formula, space group, system, functional, remark, result, measured
Li2Th3P4, R-3m, -, r²SCAN+rVV10, -, volume 22.5 Å³/atom, -
Er2CoGe2, C2/m, -, r²SCAN, -, formation energy -0.78 eV/atom, -
NbI3Br, C2, -, r²SCAN+rVV10, -, formation energy -0.70 eV/atom, -
double perovskite Ca2CrReO6, -, -, r²SCAN+rVV10, -, largest atomic moment 2.22 μB; magnetisation 0.11 T; size of the spin polarisation at Fermi level 100 %; lead of parallel spins over the best other order -113 meV per magnetic atom, -
TlCaBr3, Pnma, -, r²SCAN, -, formation energy -1.79 eV/atom, -
CsKPb2F6, I-42m, -, r²SCAN, -, density 5.47 g/cm³; energy above competing phases 44 meV/atom; cohesive energy 3.91 eV/atom, -
LaZnGa, Pnma, -, r²SCAN, -, volume 22.5 Å³/atom, -
rock-salt LaTe, Fm-3m, compare: elements, GGA-PBEsol, -, volume in PBEsol 32.62 Å³ per atom; formation energy in PBEsol -1.602 eV per atom, "volume 32.91 Å³/atom (diffraction), formation enthalpy -279.2 kJ/mol (298 K, Knudsen effusion mass spectrometry)"
ZnCo2O3, Cc, -, PBE+U, -, net magnetic moment 0.00 μB/atom, -
ZrW4C5, R-3m, -, GGA-PBE, -, formation energy -0.21 eV/atom, -
GdBi2, C2/m, -, r²SCAN, -, largest atomic moment 7.15 μB; magnetisation 0.00 T; size of the spin polarisation at Fermi level 0.0 %; lead of parallel spins over the best other order -17 meV per magnetic atom, -
Ba3Er2O6, C2/m, -, HSE, 4f moments left out, net magnetic moment 0.00 μB/atom, -
CsMgScTeSe2, Cmcm, -, r²SCAN+rVV10, -, volume 31.7 Å³/atom, -
CaZn2N2, P-3m1, -, r²SCAN, -, density 5.39 g/cm³; cohesive energy 3.47 eV/atom, -
Li2B4O7, Pmn21, -, r²SCAN, -, net magnetic moment 0.00 μB/atom, -
TiMnCo3SnSb, R3m, -, r²SCAN, -, formation energy -0.26 eV/atom, -
ordered ScIn0.5Ga0.5, Pmmm, -, r²SCAN, -, formation energy -0.57 eV/atom, -
ordered Cs0.5Rb0.5Au, I-42d, -, GGA-PBE, -, calculated band gap 2.98 eV, -
Ti4NbMoAl2, I4/mmm, -, r²SCAN, -, volume 16.2 Å³/atom, -
TaO2Br, Cmcm, -, r²SCAN, -, density 6.84 g/cm³; energy above competing phases -12 meV/atom; cohesive energy 6.25 eV/atom, -
LuU2N3, I4/mmm, -, r²SCAN, -, density 13.53 g/cm³; energy above competing phases 19 meV/atom; cohesive energy 6.62 eV/atom; states at Fermi level 0.71 per eV per atom, -
Gd4PdO7, C2/m, -, r²SCAN, -, largest atomic moment 6.85 μB; magnetisation 0.00 T; lead of parallel spins over the best other order -4 meV per magnetic atom, -
LaAlCrS4, I-4, -, r²SCAN+rVV10, -, density 3.71 g/cm³; energy above competing phases 37 meV/atom; cohesive energy 5.04 eV/atom, -
LiBi2O3(IO3), R3, -, r²SCAN+rVV10, -, net magnetic moment 0.00 μB/atom, -